Simulation summary

monoclinic ordered Sn<sub>0.25</sub>Ge<sub>0.5625</sub>Si<sub>0.1875</sub> (No. 8), -1% isotropic strain within the (100) plane | GFN1-xTB (tight binding) | V/N 25.1 A^3/atom
Na2OsO4 (P-62m), -3.6% biaxial strain in the (0001) plane | GLLB-SC | calculated band gap 1.10 eV
monoclinic NbO<sub>4</sub>Ru (No. 14), at a pressure of 4 GPa | PBE (remark: doubtful) | electronic DOS in a window of about ±0.4 eV centered on the Fermi energy 0.543 states/eV per atom | spin polarisation near the Fermi level -43.52 %
WS2 (P63/mmc) | optB86b-vdW | calculated direct band gap 1.833 eV [lab value: smallest direct gap 1.97 eV (spectroscopic ellipsometry)]
rhombohedral BaFe<sub>2</sub>HfO<sub>6</sub> (No. 155) | PBEsol | total magnetic moment per atom 0.61 Bohr magnetons per atom
w-boron nitride, (10-10) plane strained biaxially by +2%, remaining dimensions unchanged | GW (G0W0@PBE) | calculated band gap 6.75 eV [lab value: unstrained BN (phase not stated): band gap 6.4 eV (300 K, indirect)]
trigonal ordered MoSe<sub>1.5</sub>Te<sub>0.5</sub> (No. 156), P3m1-ordered, unlike-pair fraction 24% | PBE+D3(BJ) | V/N 20.7 A^3/atom
monoclinic Cs<sub>5</sub>I<sub>6</sub>Rb (No. 10) | HSE06 | calculated direct band gap 4.685 eV